When AgRh2S4 (space group Fd-3m, no. 227) is calculated with r2SCAN, the volume is 18.3 Å³ per atom. When Li3Ni4SbO8 (space group I4/mmm, no. 139) is calculated with HSE06, the volume is 9.2 Å³ per atom. We ran r2SCAN on Cr2Ir (space group Fd-3m, no. 227) and found that its volume is 12.2 Å³ per atom. When Bi2In2Te5 (space group P-3m1) is calculated with vdW-DF-cx, the volume is 31.9 Å³ per atom. When Sr2Cu2VF12 (space group P-1) is calculated with r²SCAN+U, the volume is 12.6 Å³ per atom. We ran r²SCAN+rVV10 on LiOH (anhydrous lithium hydroxide) (space group P4/nmm, no. 129) and found that its volume is 8.5 Å³ per atom. Experiment gives it a volume of 9.08 Å³/atom (diffraction). We ran r2SCAN on Ag2HfTeO6 (space group R3) and found that its volume is 13.9 Å³ per atom. We ran r2SCAN on LaPu2O6 (space group Immm) and found that its volume is 13.5 Å³ per atom. We ran r²SCAN+rVV10 on Ag2MgSiSe4 (space group I-42m, no. 121) and found that its volume is 24.8 Å³ per atom. We ran PBEsol on Cr5Si (space group Cmmm, no. 65) and found that its volume is 11.2 Å³ per atom. We ran r²SCAN+rVV10 on Na2CuP (space group Cmcm, no. 63) and found that its volume is 19.1 Å³ per atom. Experiment gives it a volume of 20.05 Å³/atom (diffraction). We ran r²SCAN+rVV10 on Y2PdSn (space group Fm-3m) and found that its volume is 23.9 Å³ per atom. When Al4SiC4 (space group Pnma, no. 62) is calculated with r²SCAN+rVV10, the volume is 11.1 Å³ per atom. Measurements on Al4SiC4 (P63mc) find a volume of 11.20 Å³/atom (298 K, diffraction). We ran r2SCAN on Hf2TiN3 (space group P63/mmc, no. 194) and found that its volume is 11.1 Å³ per atom. When TlCu(CO3)(OH) (space group P63/m, no. 176) is calculated with r²SCAN+rVV10, the volume is 12.7 Å³ per atom. When Ag6SbF12 (space group R-3, no. 148) is calculated with r2SCAN, the volume is 15.8 Å³ per atom. We ran r2SCAN on Rb2VF6 (space group I4/mmm, no. 139) and found that its volume is 17.2 Å³ per atom. When VCrGeC (space group P-3m1, no. 164) is calculated with r2SCAN, the volume is 11.9 Å³ per atom. When CeHfF7 (space group P21, no. 4) is calculated with r²SCAN+rVV10, the volume is 16.5 Å³ per atom. We ran r2SCAN on Ca2Zr3O8 (space group C2/m, no. 12) and found that its volume is 14.3 Å³ per atom. When η-trimanganese dinitride is calculated with r2SCAN, the volume is 10.6 Å³ per atom. We ran r²SCAN+U on Mn7(HPO4)4(PO4)2 (space group P-1, no. 2) and found that its volume is 11.1 Å³ per atom. In experiments on it, the volume is 11.02 Å³/atom (298 K, diffraction). When SrAg2MnV2O8 (space group C2/c, no. 15) is calculated with HSE06, the volume is 13.7 Å³ per atom. Experiment gives SrAg2MnV2O8 (C2/c) a volume of 13.45 Å³/atom (diffraction). When perovskite MnVO3 (space group Pnma, no. 62) is calculated with r²SCAN+U, the volume is 10.0 Å³ per atom.